Computed values

When orthorhombic InGaAlSb3 in Imm2, no. 44 (-0.5% uniaxial strain along [001]) is calculated with PET-MAD-S 1.6 (machine-learned potential) (remark: without LO-TO splitting), the highest Γ-point phonon frequency is 317 1/cm.
When Ba2TiTaO6 in P4/mmm is calculated with PET-OMat-S (machine-learned potential) (remark: without LO-TO splitting), the highest Γ-point phonon frequency is 556 1/cm.
We ran GGA-PBEsol on tetragonal ScZnAlC2 in P-4m2, no. 115 (remark: without LO-TO splitting) and found that its highest Γ-point phonon frequency is 562 1/cm.
We ran rVV10 on trigonal ZrTe2 in P-3m1, no. 164 (on the lattice of IrTe2) (remark: without LO-TO splitting) and found that its highest Γ-point phonon frequency is 231 1/cm.
We ran MACE-MPA-0+D3(BJ) (machine-learned potential) on monoclinic Sc5InN6 in C2/m, no. 12 (remark: without LO-TO splitting) and found that its highest Γ-point phonon frequency is 648 1/cm.
When CrNbCN in P4/mmm is calculated with MACE-MPA-0 (machine-learned potential) (remark: not the ground state; without LO-TO splitting), the highest Γ-point phonon frequency is 420 1/cm.
When MgO (Fm-3m) is measured, the highest zone-centre phonon is 396.5 cm⁻¹ (rocksalt, single crystal, 295 K, infrared reflectance). When B1 MgO is calculated with GGA-PBE (remark: without LO-TO splitting), the highest Γ-point phonon frequency is 373 1/cm.
We ran revPBE on AlYO3 in P3m1 (remark: doubtful: it relaxed to a cell whose proportions differ from the given one's by over 8%; without LO-TO splitting) and found that its highest Γ-point phonon frequency is 781 1/cm.
When a two-dimensional structure of ordered W0.5Mo0.5O3 is calculated with GGA-PBEsol (remark: without LO-TO splitting), the highest Γ-point phonon frequency is 1046 1/cm.
We ran MACE-MPA-0 (machine-learned potential) on orthorhombic ordered Ta0.5Nb0.5P in Imm2, no. 44 (remark: without LO-TO splitting) and found that its highest Γ-point phonon frequency is 309 1/cm.
When AuLiGa in F-43m is calculated with DFT-LDA (remark: without LO-TO splitting), the highest Γ-point phonon frequency is 353 1/cm.
When rhombohedral Pb3HgSe4 in R-3m, no. 166 is calculated with GGA-PBE (remark: without LO-TO splitting), the highest Γ-point phonon frequency is 142 1/cm.
We ran PET-OMat-S (machine-learned potential) on Pb4GeSn3 in Cm (remark: without LO-TO splitting) and found that its highest Γ-point phonon frequency is 176 1/cm.
When rhombohedral Li5NCl2 in R-3m, no. 166 (+1.5% uniaxial strain along [1-100]) is calculated with r²SCAN (remark: without LO-TO splitting), the highest Γ-point phonon frequency is 669 1/cm.
We ran MACE-MPA-0 (machine-learned potential) on monoclinic PdNi3Si4 in Pm, no. 6 (remark: without LO-TO splitting) and found that its highest Γ-point phonon frequency is 374 1/cm.
We ran DFT-LDA on tetragonal ordered Ga0.75Al0.25As in P-4m2, no. 115 (remark: without LO-TO splitting) and found that its highest Γ-point phonon frequency is 385 1/cm.